Computed values

formula & symmetry & system & method & remark & volume [Å³ per atom] & measured \\
\hline
In6P3AsSb2 & P3m1 & +2% uniaxial strain along [0001] & OFR2 & - & 29.1 & - \\
LiAlO$_{2}$ & P6$_{3}$/mmc & at 4 GPa & MS-B86bl & - & 9.7 & LiAlO2 (P41212) at ambient pressure: volume 10.43 Å³/atom (345 K, diffraction) \\
Ti$_{3}$TaC$_{3}$ & Cmcm & -1.6% biaxial strain parallel to (010) & DFT-HSE06 & - & 11.2 & - \\
Mn$_{3}$IrRhS$_{8}$ & Cm & at 4 GPa & DFT-r2SCAN & - & 17.7 & - \\
Ti$_{2}$MnSe$_{3}$S$_{3}$ & Cm & - & rVV10 & - & 20.6 & - \\
Cr$_{2}$RhPt & Cmmm & - & TM & not the ground state; doubtful & 12.8 & - \\
Ba3CaLa2N4 & Pm & at 1.5 GPa & DFT-PBEsol & - & 23.9 & - \\
Ru4Si3Ge3 & C222 & - & PET-OMat-S+D3(BJ) (machine-learned potential) & - & 14.4 & - \\